Calculated properties

Q: What does PET-MAD-S 1.6 (machine-learned potential) give for NiAgCu2 (P21/m) (-3% biaxial strain in the (010) plane, other dimensions held)?
A: The ΔE vs. the undeformed cell is 26.20 meV atom⁻¹ and the half-trace of the in-plane stress tensor (compression negative) is -11.81 GPa.

Task: estimate the PET-OMAD-S (machine-learned potential) result for h-ScN.
Answer: frequency of the lowest Γ-point optical mode (negative values denote imaginary frequencies) 276.9 cm-1

Task: estimate the PBE result for tetragonal WMoGeSi$_{3}$ (P4mm) (+2.4% biaxial strain in the (001) plane).
Answer: lattice strain perpendicular to the (001) planes -0.856 %

Task: estimate the r2SCAN+D3(BJ)-ATM result for romarchite (SnO) (started as P4/nmm) (remark: doubtful: the gap is so narrow that the bands may be crossed or inverted).
Answer: calculated E$_{g}$ 0.14 eV
Experiment gives it a band gap of 0.7 eV (indirect, optical absorption).

Q: What does r2SCAN+rVV10 give for MnSbS3 (R-3) (-2.4% biaxial strain in the (0001) plane)?
A: The calculated E$_{g}$ is 0.48 eV.

Task: estimate the PET-MAD-S 1.6 (machine-learned potential) result for WGeO4 (Cmmm).
Answer: frequency of the lowest Γ-point optical mode (negative values denote imaginary frequencies) 137.1 cm-1

Task: estimate the LDA result for trigonal Ti$_{3}$CN$_{2}$ (P$\bar{3}$m1).
Answer: calculated E$_{g}$ 0.00 eV

Task: estimate the PBEsol result for phoenicochroite (CrPb$_{2}$O$_{5}$) (+0.8% uniaxial strain along [100]).
Answer: ΔE vs. the undeformed cell 0.219 meV atom⁻¹ and uniaxial stress σ (positive in tension) 0.530 GPa

Task: estimate the revPBE+D3(BJ) result for sinoite (Si$_{2}$N$_{2}$O) (+1% biaxial strain in the (001) plane).
Answer: m$_{e}$* 0.48 mₑ

Task: estimate the LDA result for CoGe2 (Cmce) (at 4 GPa).
Answer: density of electronic states g(E) within roughly 0.4 eV on either side of the Fermi level 0.382 states/eV per atom

Task: estimate the PBEsol result for a 2D form of NbSnS$_{4}$ (-0.75% uniaxial strain in its plane, at right angles to a shortest lattice vector).
Answer: work function φ 5.65 eV

Q: What does PBEsol give for In3NAsSb (P3m1) (+1.6% biaxial strain in the (0001) plane)?
A: The lattice strain perpendicular to the (0001) planes is -1.069 %.

Q: What does PBEsol give for tetragonal Cd$_{5}$Se$_{2}$Te$_{3}$ (I$\bar{4}$m2)?
A: The m$_{e}$* is 0.05 mₑ.

Task: estimate the PET-OMat-S (machine-learned potential) result for Ti3C2 MXene (P63/mmc) (at 2 GPa).
Answer: atomic volume 12.2 Å³ per atom

Q: What does PBE give for LiGaAsCl (I212121)?
A: The mass per unit volume is 3.289 g/cm3, the ⟨d$_{NN}$⟩ is 2.411 Å, the unit-cell parameter a is 5.952 Å, the lattice constant b is 5.992 Å and the c is 10.59 Å.

Q: What does RPBE give for orthorhombic Ag$_{3}$Cu$_{3}$Pb$_{2}$ (Pmm2) (on the lattice of Ag3Cu3Sn2)?
A: The density of electronic states g(E) within roughly 0.2 eV on either side of the Fermi level is 0.246 states/eV per atom.

Q: What does PBE give for GaF3 (R-3c)?
A: The total (electronic + ionic) dielectric constant is 6.9.

Task: estimate the LDA result for Ta2WMoSi8 (Cmm2) (remark: doubtful: it includes the strain energy of another functional's geometry).
Answer: heat of formation -0.49 eV per atom

Q: What does LDA give for trigonal FeNiTe$_{2}$ (P$\bar{3}$m1) (-4.5% biaxial strain in the (10-10) plane)?
A: The atomic volume is 16.3 Å³ per atom.

Q: What does HSE06 give for pyrochlore Lu2Ti2O7 (Fd-3m)?
A: The calculated E$_{g}$ is 4.26 eV.

Task: estimate the r2SCAN result for Li2SbNbO6 (R-3).
Answer: atomic volume 10.5 Å³ per atom

Q: What does WC give for CuPt-ordered InGaSb$_{2}$?
A: The relative energy E$_{rel}$ (reference: P3m1 structure) is -11.83 meV atom⁻¹.

Task: estimate the HSE06@PBE result for Mg2AsCl (P3m1) (+2.4% biaxial strain in the (0001) plane).
Answer: calculated E$_{g}$ 2.13 eV

Q: What does Tersoff (force field) give for a 2D form of BN (+2% biaxial strain in its plane)?
A: The frequency of the lowest Γ-point optical mode (negative values denote imaginary frequencies) is 893.1 cm-1.

Task: estimate the LDA result for a 2D form of HfSSe (-0.8% uniaxial strain along a shortest lattice vector).
Answer: frequency of the lowest Γ-point optical mode (negative values denote imaginary frequencies) 51.53 cm-1

Q: What does PBE+D3(BJ) give for rhombohedral ZnSnO$_{3}$ (R3c) (+1% biaxial strain in the (0001) plane)?
A: The atomic volume is 11.7 Å³ per atom.

Task: estimate the MACE-MPA-0 (machine-learned potential) result for B2NP (R3m) (remark: without LO-TO splitting).
Answer: maximum zone-center phonon frequency (no LO-TO splitting) 767 cm-1

Q: What does PBE give for CdP2 (Pa-3)?
A: The calculated E$_{g}$ is 0.00 eV.
When CdP2 (P43212) is measured, the band gap is 2.02 eV (single crystal, 293 K).

Task: estimate the PBE result for tetragonal Hf$_{5}$SiN$_{8}$ (I$\bar{4}$) (at 2 GPa).
Answer: atomic volume 12.9 Å³ per atom

Q: What does PBE give for GeSiN2O (Cc) (+1.5% biaxial strain in the (001) plane)?
A: The hole effective mass (harmonic mean over directions) is 3.323 mₑ and the half-trace of the in-plane stress tensor (compression negative) is 3.813 GPa.

Q: What does PBE+U give for GdRh4B4 (P42/nmc)?
A: The unit-cell parameter a is 5.341 Å and the c is 7.486 Å.
In experiments on GdRh4B4 (P42/nmc), a = 5.309, c = 7.417 Å (CeCo4B4 type).

Task: estimate the PBE result for trigonal Sn$_{2}$GeTe$_{3}$ (P$\bar{3}$m1).
Answer: heat of formation -0.22 eV per atom